Computed values

[GGA-PBE] VRuO4 (#65), ε_biax = +2% in the (001) plane: length of lattice vector a = 6.711 Å, b = 6.807 Å, c-axis lattice parameter = 2.749 Å, density = 5.712 g/cm³, mean NN distance = 1.939 Å, smallest first-neighbour distance of vanadium = 1.915 Å
[EAM (force field)] Co5Pt2Cu (#156), ε_biax = +1% in the (0001) plane: volume per atom = 12.2 Å³/atom
[SevenNet-0 (machine-learned potential)] TiNiSi (#189): volume per atom = 13.1 Å³/atom [observed: TiNiSi (Pnma): volume = 13.19 Å³/atom (diffraction)]
[HSE06@PBE] 3C-silicon carbide (#216), ε_biax = +0.5% in the (001) plane: calculated band gap = 2.20 eV [observed: unstrained SiC (3C, F-43m): band gap = 2.36 eV (298 K)]
[Stillinger-Weber (force field)] wurtzite CdSe (P63mc), +1% uniaxial strain along [0001]: strain energy = 0.755 meV per atom, σ_uniaxial (tensile > 0) = 0.852 GPa
[GGA-PBE] CoZrP2 (P4/nmm), +3% uniaxial strain along [001]: volume per atom = 14.6 Å³/atom
[GGA-PBEsol] La3Sc2N5 (#12), ε_biax = +0.5% in the (001) plane: maximum first-shell Sc–neighbour separation r_max = 2.632 Å, (001) out-of-plane strain = -0.337 %
[GW (G0W0@PBE)] barium aluminum tantalate (Ba2AlTaO6) (#225), starting from the R-3 structure: calculated band gap = 5.27 eV
[vdW-DF2] LaLuO3 (R-3c): electron effective mass = 4.18 m₀
[LDA] VW2N3 (#155), ε_biax = +2.4% in the (0001) plane: calculated band gap = 0.00 eV
[rev-vdW-DF2] B20 cobalt monogermanide (#198): GH = 75.82 GPa, Hill Young's modulus EH = 196.6 GPa, elastic constant C11 = 244.1 GPa, elastic constant C12 = 119.7 GPa, elastic constant C44 = 86.54 GPa
[GGA-PBEsol] K2NiF4-type strontium orthostannate (#139): minimum optical phonon frequency ω_min at the Γ point (imaginary modes negative) = 81.20 1/cm, ε∞ (isotropic average) = 3.973, direction-averaged n(0) = 1.993, Δn (ne − no) = 0.024
[PBE+D3(BJ)] InGa3Se3S (#156), ε_biax = -2.4% in the (0001) plane: strain energy = 10.03 meV per atom, average of the two in-plane principal stresses (tension taken as positive) = -2.735 GPa
[HSE] Sn3S2Se4, nanosheet (remark: doubtful): EA = 5.06 eV
[GGA-PBEsol] germanium (Ge) (#194): electronic density of states near the Fermi level (within about 0.2 eV) = 0.450 states/eV per atom
[GGA-PBEsol] Cd3Mg3SSe5 (P3m1): electron effective mass = 0.13 m₀